## BaFeO6Se (space group No. 149)
WC results
total magnetic moment per atom: 0.22 μB/atom

## CoFe2Ge8Ni (space group No. 71), (010)-plane biaxial strain: +0.8%
r2SCAN results
total magnetic moment per atom: 0.13 μB/atom

## Au2MgY (space group No. 194)
r2SCAN results
E_form: -0.84 eV per atom

## CuO2Zn (space group No. 156), ε_[1-100] = -2%, uniaxial
r²SCAN+rVV10 results
theoretical VBM–CBM gap: 0.00 eV

## B4Co2Nb (space group No. 71)
r2SCAN results
E_form: -0.49 eV per atom

## AgAl4Ni2 (space group No. 107)
r2SCAN results
crystallographic density Dx: 5.773 g/cc
average nearest-neighbor distance: 2.519 Å
lattice constant a: 3.129 Å
c-axis lattice parameter: 19.58 Å
mean Al-site bond distance (CN = 12): 2.736 Å

## MnC18N5H16O4 (space group No. 2), ε_[001] = +3%, uniaxial
r2SCAN results
total magnetic moment per atom: 0.09 μB/atom

## AlGaPt2Zr2 (space group No. 187)
r2SCAN results
lattice constant a: 4.476 Å
c-axis lattice parameter: 5.947 Å
crystallographic density Dx: 10.77 g/cc
average nearest-neighbor distance: 2.706 Å
smallest first-neighbour distance of zirconium: 2.949 Å
distance from Zr to its farthest first-shell neighbor: 2.998 Å

## Cd2Pb2S3Te (space group No. 38)
HSE06 results
lattice constant a: 4.391 Å
cell parameter along the b axis: 9.663 Å
c-axis lattice parameter: 11.62 Å
crystallographic density Dx: 5.814 g/cc
average nearest-neighbor distance: 2.685 Å

## CLiN (space group No. 62)
HSE06 results
theoretical VBM–CBM gap: 7.39 eV

## AgAuAl (space group Amm2)
r2SCAN results
average DOS within approximately ±0.4 eV of the Fermi level: 0.231 states/eV per atom
relative energy E_rel (reference: Fmm2 ordering): 7.927 meV/atom

## Al3Cu2Rh (space group No. 123)
PBEsol results
E_form: -0.50 eV per atom

## CInOY (space group No. 186)
r2SCAN results
crystallographic density Dx: 6.126 g/cc
average nearest-neighbor distance: 2.227 Å
lattice constant a: 3.605 Å
c-axis lattice parameter: 11.16 Å
average In-site bond length (first coordination sphere): 2.165 Å

## BrI2 (space group No. 5)
rev-vdW-DF2 results
electron effective mass m*: 0.70 m_0

## In2Ge2O7 (space group Fd-3m), -0.75% biaxial strain in the (111) plane
HSE06 results
average volume per atom: 10.4 A^3/atom
experiment: unstrained In2Ge2O7 (C2/m): volume 12.73 Å³/atom (300 K, diffraction)

## Hg4S2Se4SnZn (space group No. 8)
HSE06 results
theoretical VBM–CBM gap: 1.15 eV